DFT results

Ru5Rh in C2/m, +1.6% biaxial strain in the (001) plane / DFT-r2SCAN / near-Fermi-level density of states (DOS, window half-width ≈ 0.2 eV) 1.061 states/eV per atom / strain energy per atom 14.97 meV/atom / average in-plane normal stress (+ tensile, − compressive) 10.83 GPa
Zn3CTe in Pmmm / r2SCAN+D3(BJ) / near-Fermi-level density of states (DOS, window half-width ≈ 0.2 eV) 0.199 states/eV per atom
Sr2NbAuO6 in Fm-3m / MS2 / near-Fermi-level density of states (DOS, window half-width ≈ 0.2 eV) 0.261 states/eV per atom
Zn2HgSe3 in Immm / PBE+D3 / near-Fermi-level density of states (DOS, window half-width ≈ 0.2 eV) 0.387 states/eV per atom / VRH shear modulus G 28.37 GPa / E_Hill 75.16 GPa
TiHfSe4 in Cmmm, uniaxial strain ε = +3% along [100] / DFT-PBEsol / near-Fermi-level density of states (DOS, window half-width ≈ 0.2 eV) 0.142 states/eV per atom / strain energy per atom 8.880 meV/atom / uniaxial stress (tension positive) 4.037 GPa
Mo3S4Se2 in P3m1 / rev-vdW-DF2 / near-Fermi-level density of states (DOS, window half-width ≈ 0.2 eV) 0.386 states/eV per atom
CrNbN2 in Pmm2, uniaxial strain ε = +2.4% along [001] / DFT-PBE / near-Fermi-level density of states (DOS, window half-width ≈ 0.2 eV) 0.485 states/eV per atom / average electron speed at the Fermi level 2.535 10⁵ m/s / strain energy per atom 9.304 meV/atom / uniaxial stress (tension positive) 12.53 GPa
MoTaSe2Te2 in P-6m2 / rev-vdW-DF2 / near-Fermi-level density of states (DOS, window half-width ≈ 0.2 eV) 0.801 states/eV per atom
Co3PdGeSi3 in R3, -1% biaxial strain parallel to (0001) / DFT-PBE / near-Fermi-level density of states (DOS, window half-width ≈ 0.2 eV) 0.445 states/eV per atom / strain energy per atom 2.215 meV/atom / average in-plane normal stress (+ tensile, − compressive) -2.968 GPa
1T-PtSe2 in P-3m1, -2% biaxial strain parallel to (0001) / DFT (LDA) / near-Fermi-level density of states (DOS, window half-width ≈ 0.2 eV) 0.253 states/eV per atom / average electron speed at the Fermi level 4.725 10⁵ m/s / strain energy per atom 10.67 meV/atom / average in-plane normal stress (+ tensile, − compressive) -4.332 GPa
Ge5Si2C3 in R3m, +2.4% shear deformation between [0001] and [11-20] / GFN1-xTB (tight binding) / near-Fermi-level density of states (DOS, window half-width ≈ 0.2 eV) 0.102 states/eV per atom / strain energy per atom -2.479 meV/atom / shear stress -0.144 GPa
PbSi4C2Ge3 in R3m, +2.4% biaxial strain in the (0001) plane, other dimensions held / DFT (LDA) / near-Fermi-level density of states (DOS, window half-width ≈ 0.2 eV) 0.198 states/eV per atom
In6ZrBa in P4/mmm / DFT-PBEsol / near-Fermi-level density of states (DOS, window half-width ≈ 0.2 eV) 0.489 states/eV per atom
Au4NCl in I-4m2, at a pressure of 16 GPa / LAK / near-Fermi-level density of states (DOS, window half-width ≈ 0.2 eV) 0.134 states/eV per atom
MoTiN2 in P63/mmc / DFT-PBEsol / near-Fermi-level density of states (DOS, window half-width ≈ 0.2 eV) 0.590 states/eV per atom
Sn2Au3Ag3 in R-3m / DFT-r2SCAN / near-Fermi-level density of states (DOS, window half-width ≈ 0.2 eV) 0.238 states/eV per atom
rock-salt HfN / WC / near-Fermi-level density of states (DOS, window half-width ≈ 0.2 eV) 0.305 states/eV per atom / average electron speed at the Fermi level 10.87 10⁵ m/s / VRH shear modulus G 163.9 GPa / E_Hill 411.7 GPa / elastic tensor component C11 617.0 GPa / elastic tensor component C12 113.7 GPa; vs experiment: shear modulus 202 GPa (cubic), Young's modulus 411 GPa (rock salt), C11 679 GPa (295 K, neutron scattering), C12 119 GPa (rock salt)
AlGa3N3Sb in P3m1 / DFT (LDA) / near-Fermi-level density of states (DOS, window half-width ≈ 0.2 eV) 0.158 states/eV per atom
VWN2 in Imm2 / DFT-PBE / near-Fermi-level density of states (DOS, window half-width ≈ 0.2 eV) 0.497 states/eV per atom / average electron speed at the Fermi level 4.031 10⁵ m/s
Si in Pm-3m, -2% biaxial strain in the (111) plane / r2SCAN+D3(BJ) / near-Fermi-level density of states (DOS, window half-width ≈ 0.2 eV) 0.370 states/eV per atom / average electron speed at the Fermi level 13.91 10⁵ m/s / strain energy per atom 4.493 meV/atom / average in-plane normal stress (+ tensile, − compressive) -1.178 GPa
Cd4CuSb3 in P-6m2, at a pressure of 1 GPa / DFT-r2SCAN / near-Fermi-level density of states (DOS, window half-width ≈ 0.2 eV) 0.393 states/eV per atom
TaMoSe4, sheet, on the lattice of TaMoS4 / PBE+SOC / near-Fermi-level density of states (DOS, window half-width ≈ 0.2 eV) 0.702 states/eV per atom
NbVCN in P3m1 / WC / near-Fermi-level density of states (DOS, window half-width ≈ 0.2 eV) 0.528 states/eV per atom / average electron speed at the Fermi level 3.545 10⁵ m/s
SnPd2Ge in Pmn21 / DFT-r2SCAN / near-Fermi-level density of states (DOS, window half-width ≈ 0.2 eV) 0.234 states/eV per atom